r2SCAN run on hexagonal Hf₅N₄Te₃ [P-6m2] finished: net spin moment = 0.00 μ_B/atom
PBEsol run on hexagonal Pt₂Ta₄N₃ [P6₃/mmc] finished: net spin moment = 0.00 μ_B/atom
r2SCAN run on monoclinic SrCrN₂ [P2₁/c] finished: net spin moment = 0.00 μ_B/atom
HSEsol run on Sr8ZnIn14GeSe16S16 [Pm] finished: net spin moment = 0.00 μ_B/atom
r2SCAN run on tetragonal Ba₂VReO₈ [I-4] finished: net spin moment = 0.00 μ_B/atom
PBEsol run on triclinic Ta₄₈Ge₁₅Sb [P1] finished: net spin moment = 0.00 μ_B/atom
r2SCAN run on cubic ZrRhGe [F-43m] finished: net spin moment = 0.00 μ_B/atom
r2SCAN run on monoclinic NiPd₃Si₄ [C2/m] finished: net spin moment = 0.00 μ_B/atom
r2SCAN+rVV10 run on triclinic TlSbSi₂Se₆ [P-1] finished: net spin moment = 0.00 μ_B/atom
r2SCAN+rVV10 run on rhombohedral Cs₂Sc₁₅In₁₅Te₃₂ [R-3m] finished: net spin moment = 0.00 μ_B/atom
r2SCAN run on rhombohedral ordered IrSn₁.₅Ge₀.₅ [R-3m] finished: net spin moment = 0.00 μ_B/atom
r2SCAN run on orthorhombic Ta₃MoNi₂ [Fmm2] finished: net spin moment = 0.00 μ_B/atom
r2SCAN run on Nb3B2 [P4/mbm] finished: net spin moment = 0.00 μ_B/atom
r2SCAN run on cubic BaRuO₃ (barium ruthenium trioxide) [Pn-3] finished: net spin moment = 0.00 μ_B/atom; vs experiment: BaRuO3 (3C cubic perovskite, Pm-3m): saturation moment per atom 0.16 μB
r2SCAN+rVV10 run on monoclinic LiGeO₂F [Pm] finished: net spin moment = 0.00 μ_B/atom
r2SCAN+rVV10 run on orthorhombic Zr₃Si₃TeSe₂ [Pmmn] finished: net spin moment = 0.00 μ_B/atom
r2SCAN run on cubic PdSi (palladium monosilicide) [P2₁3] finished: net spin moment = 0.00 μ_B/atom
HSE06+D3 run on orthorhombic CsRbLiGaAs₂ [Pbcm] finished: net spin moment = 0.00 μ_B/atom
r2SCANh run on rhombohedral Ag₂Ta₄O₁₁ [R-3c] finished: net spin moment = 0.00 μ_B/atom
r2SCAN+rVV10 run on triclinic LiCaMgAl₂SbTe₄ [P1] finished: net spin moment = 0.00 μ_B/atom
r2SCAN run on orthorhombic Sr₅Nb₂O₁₀ [C222₁] finished: net spin moment = 0.00 μ_B/atom
r2SCAN run on trigonal Ru₂Ir₂Cu [P-3m1] finished: net spin moment = 0.00 μ_B/atom
r2SCAN run on AlVSiO6 [I-42d] finished: net spin moment = 0.00 μ_B/atom
PBEsol run on NiAu2Tl3Bi3 [P-62m] finished: net spin moment = 0.00 μ_B/atom